We ran DFT-HSE06 on Ca2Cu2PAs (P-6m2) and found that its computed band gap is 0.59 eV.

When NaSr2LiCl6 (R3) is calculated with DD-r2SCANH, the computed band gap is 8.81 eV.

We ran DFT-HSE06 on MoO2I2 (C2/c) (remark: doubtful) and found that its computed band gap is 0.24 eV.

We ran HLE17 on Mg2Hg2ZnS5 (R3m) and found that its computed band gap is 1.39 eV.

We ran DFT-r2SCAN on BiSbO4 (I41/a) and found that its computed band gap is 2.90 eV.

We ran DFT-HSE06 on Y3LuO6 (P3m1) (on the lattice of La3LuO6) and found that its computed band gap is 4.96 eV.

We ran r2SCAN+rVV10 on SnSeTe (P63mc) and found that its computed band gap is 0.00 eV.

When rhombohedral barium titanium oxide (at 15 GPa) is calculated with DFT-PBEsol (remark: doubtful: two programs disagree under PBEsol), the computed band gap is 1.92 eV. As measured, BaTiO3 (P4mm) has a band gap of 3.3 eV (n-type).

When B3 magnesium telluride (-2.4% uniaxial strain along [001]) is calculated with WC, the computed band gap is 2.25 eV. In the lab, unstrained MgTe (F-43m) shows a band gap of 3.67 eV (2 K).

When magnesium orthogermanate (Mg2GeO4) (Fddd) is calculated with mBJ, the computed band gap is 5.58 eV. When Mg2GeO4 (spinel, Fd-3m) is measured, the optical gap is 5.1 eV (film, spectroscopic ellipsometry).

We ran HSE03 on WPt3 (Pm-3m) and found that its computed band gap is 0.00 eV.

When CoPt3 (I4/mmm) is calculated with DFT-HSE06, the computed band gap is 0.00 eV.

We ran rVV10 on elemental nitrogen (N) (P-1) (at 2 GPa) (remark: doubtful: the cell isn't fully relaxed) and found that its computed band gap is 6.00 eV. Experiment gives N2 (Pa-3) an optical gap of 8.5 eV (film, 6 K, VUV absorption).

We ran DFT-HSE06 on TlScF6 (R-3) (+3.6% uniaxial strain along [0001]) and found that its computed band gap is 6.03 eV.

When Ga4As2BiP (I-4) is calculated with HSE12s, the computed band gap is 0.78 eV.

We ran DFT-HSE06 on MgCrCl6 (R-3) (remark: doubtful) and found that its computed band gap is 0.46 eV.